orthorhombic As1 F3 (Ama2, orthorhombic) was studied in MACE-MPA-0+D3(BJ) (machine-learned potential) (remark: doubtful: it relaxed to a cell whose proportions differ from the given one's by over 8%), where its average volume per atom equals 18 Å^3/atom.

Within mBEEF, orthorhombic Ca1 O2 Sn1 (Pmmn, orthorhombic) (remark: doubtful: it includes the strain energy of another functional's geometry) is found to have an E<sub>f</sub> of -2.2 eV/atom.

Within DFT-PBEsol, rhombohedral H6 Ni1 Pb1 (R-3m, rhombohedral) (biaxial ε<sub>∥</sub> = +1.2%, (10-10) plane) is found to have a calculated band-gap energy of 2.0 eV.

Within vdW-DF-cx, tetragonal P1 Sc5 Se4 (I4/m, tetragonal) (+1.6% strain along [100], no Poisson relaxation) is found to have a mean density of states in a window of roughly ±0.2 eV centred on E<sub>F</sub> of 0.498 states/eV per atom.

Within EAM (force field), Pt5Al7 (Amm2) (remark: without LO-TO splitting) is found to have a top zone-centre optical mode of 314 cm⁻¹.

monoclinic Br8 C10 N2 (P2<sub>1</sub>/c, monoclinic) was studied in HSE06+D3(BJ), where its calculated band-gap energy equals 3.4 eV.

monoclinic Ba5 C6 Y1 (C2/m, monoclinic) (+1.5% strain along [010], no Poisson relaxation) was studied in DFT-PBEsol, where its mean density of states in a window of roughly ±0.4 eV centred on E<sub>F</sub> equals 1.141 states/eV per atom, its elastic strain energy equals 0.770 meV/atom and its uniaxial stress σ (positive in tension) equals 0.955 GPa.

Within PBEsol+D3(BJ), monoclinic Ag2 Cd1 Ge1 S3 Se1 (Cm, monoclinic) (remark: doubtful) is found to have a hole conductivity effective mass (directional harmonic mean) of 0.187 m0.

Measurements on unstrained Ag2Mo2O7 (P-1) find a volume of 13.37 Å³/atom (diffraction). triclinic Ag<sub>2</sub>Mo<sub>2</sub>O<sub>7</sub> (biaxial ε<sub>∥</sub> = +2%, (100) plane) was studied in r²SCAN+rVV10, where its average volume per atom equals 13 Å^3/atom.

orthorhombic Ni5 Ti3 (Cmmm, orthorhombic) was studied in BEEF-vdW, where its mean density of states in a window of roughly ±0.2 eV centred on E<sub>F</sub> equals 1.037 states/eV per atom.

Within DFT-r2SCAN, tetragonal Ru1 Si1 (P4/nmm, tetragonal) is found to have a mean density of states in a window of roughly ±0.2 eV centred on E<sub>F</sub> of 0.443 states/eV per atom and a mean Fermi velocity ⟨v<sub>F</sub>⟩ of 4.147 10⁵ m/s.

Within DFT-HSE06, orthorhombic Ge3 Y1 (Cmcm, orthorhombic) ((100)-plane biaxial strain: +2%, cell clamped out of plane) is found to have a calculated band-gap energy of 0.0 eV.

In experiments on SiO2 (amorphous), the electron mass is 0.5 m_e (film, tunnelling effective mass, thermally grown thin oxide, Fowler-Nordheim tunnelling). beta-quartz SiO<sub>2</sub> was studied in DFT-HSE06, where its average electron effective mass equals 0.52 m0.

Within DFT-r2SCAN, orthorhombic Al1 B2 Ga2 N5 (Imm2, orthorhombic) (strained +3.6% in shear between [010] and [001]) is found to have a photon energy at which the absorption coefficient reaches 10 μm⁻¹ of 4.913 eV, a reflectance R at λ = 589 nm of 15.08 %, a refractive index at a wavelength of 589 nm of 2.269, a 589 nm extinction coefficient of 0.000, a refractive index at a wavelength of 193 nm of 2.791 and a 193 nm extinction coefficient of 0.490.

Within DFT-PBEsol, tetragonal Al1 Ni4 Sc2 Si3 (P-4m2, tetragonal) is found to have a D<sub>calc</sub> of 5.252 g/cc, an average distance from each atom to its closest neighbor of 2.375 Å, a lattice parameter a of 3.794 Å, a c-axis length of 9.574 Å and a Sc-site bond length averaged over the 16 nearest neighbours of 2.976 Å.

Zr4WC4 (I4/m) was studied in WC (remark: doubtful: it includes the strain energy of another functional's geometry), where its E<sub>f</sub> equals -0.7 eV/atom.

As measured, SrMoO4 (I41/a) has a formation enthalpy of -1549.3 kJ/mol (tetragonal, 298 K). Within r²SCAN+rVV10, scheelite-type SrMoO4 (I41/a) is found to have an E<sub>f</sub> of -2.8 eV/atom.

orthorhombic Ag5 Mn1 (Amm2, orthorhombic) was studied in PET-OMat-S (machine-learned potential) (remark: not the ground state), where its E<sub>f</sub> equals 0.1 eV/atom.

Within DFT (LDA), tetragonal Co1 Hf1 Nb1 Si2 (I-4m2, tetragonal) (remark: without LO-TO splitting) is found to have a top zone-centre optical mode of 524 cm⁻¹.

tetragonal C4 Hf3 Mo1 (I4/mmm, tetragonal) was studied in DFT-r2SCAN, where its mean density of states in a window of roughly ±0.2 eV centred on E<sub>F</sub> equals 0.333 states/eV per atom.

Within MACE-MPA-0 (machine-learned potential), hexagonal Ag1 Au1 K2 Te2 (P-6m2, hexagonal) is found to have an average volume per atom of 33 Å^3/atom.

Within PET-OMat-S (machine-learned potential), hexagonal Hf3 Ni1 Sb2 Zr3 (P-62m, hexagonal) is found to have a lowest q = 0 optical phonon frequency ν<sub>opt</sub> (minus sign if imaginary) of 83.90 cm⁻¹.

Within DFT-PBEsol, monoclinic As3 Ba2 Fe2 P1 Rh2 (C2, monoclinic) (4.5 GPa) is found to have a calculated band-gap energy of 0.0 eV.

Within DFT-r2SCAN, CeSF (P4/nmm) is found to have a spin polarization near the Fermi level of 98.00 % and a maximum spin magnetic moment on a single atom of 0.941 Bohr magnetons.

HgZn3S4 (P3m1) (+1% biaxial strain in the (0001) plane) was studied in DFT-PBEsol, where its lowest q = 0 optical phonon frequency ν<sub>opt</sub> (minus sign if imaginary) equals 30.08 cm⁻¹.

Within DFT-HSE06, monoclinic Ba2 Sn1 Te3 (C2/c, monoclinic) is found to have a lattice parameter a of 15.31 Å, a b lattice parameter of 6.954 Å, a c-axis length of 9.663 Å, a D<sub>calc</sub> of 5.283 g/cc, an average distance from each atom to its closest neighbor of 3.242 Å and an angle between the a and c axes of the conventional cell of 108.4 degrees.

tetragonal Ag1 In2 Mn1 Te4 (I-42m, tetragonal) was studied in DFT-PBEsol, where its transverse wave speed c<sub>T</sub> in a polycrystalline solid equals 1.330 km/s and its θ<sub>D</sub> from the mean sound velocity equals 139.5 K.

trigonal Bi1 Ge1 La1 N2 O2 (P3m1, trigonal) was studied in WC (remark: doubtful: it includes the strain energy of another functional's geometry), where its E<sub>f</sub> equals -0.9 eV/atom.

Within SevenNet-0 (machine-learned potential), trigonal Ag3 C6 K1 N6 Zn1 (P312, trigonal) is found to have an average volume per atom of 20 Å^3/atom.

Sb3Cl14Br (I4/m) was studied in DFT-HSE06, where its average electron effective mass equals 0.40 m0.

S (Pnnm) (+3% biaxial strain in the (001) plane) was studied in r²SCANh, where its calculated E<sub>g</sub>^dir equals 3.311 eV.

Within SevenNet-l3i5 (machine-learned potential), monoclinic Mg2 Mo1 N3 (C2/c, monoclinic) is found to have an average volume per atom of 12 Å^3/atom.